Computed values

## Lu (space group P63/mmc)
r2SCAN+D3 results
volume: 28.7 Å3/atom
experiment: volume 29.69 Å³/atom (diffraction)

## nichromite (nickel chromite)
rVV10 results
volume: 10.4 Å3/atom
experiment: volume 10.24 Å³/atom (302 K, diffraction)

## LuAg2 (space group I4/mmm, #139)
MACE-MPA-0 (a learned potential that was trained on PBE), at its own relaxed structure and not DFT's results
enthalpy of formation: -0.35 eV atom⁻¹

## Ba(N3)2 (barium azide) (space group P2_1/m, #11), on the r2SCAN+rVV10 structure
r²SCAN results
remark: of the electrons alone, at long wavelengths
refractive index n: 1.73
linear birefringence: 0.315

## B20 MnSi (space group P213)
HSEsol results
volume: 12.6 Å3/atom
experiment: volume 11.82 Å³/atom (diffraction)

## γ-CuI (space group F-43m), on the r2SCAN+rVV10 structure
LC-ωPBE results
calculated energy gap: 7.38 eV
experiment: band gap 2.95 eV (298 K)

## CsYHgSe3 (space group Cmcm, #63)
r2SCAN+rVV10 results
volume: 30.9 Å3/atom
experiment: volume 30.65 Å³/atom (153 K, diffraction)

## K3SmGa3B12S12I (space group P6_322, #182)
GGA-PBE results
lattice constant a: 13.056 Å
cell length c: 9.360 Å
experiment: a = 12.921, c = 9.318 Å (293 K, diffraction)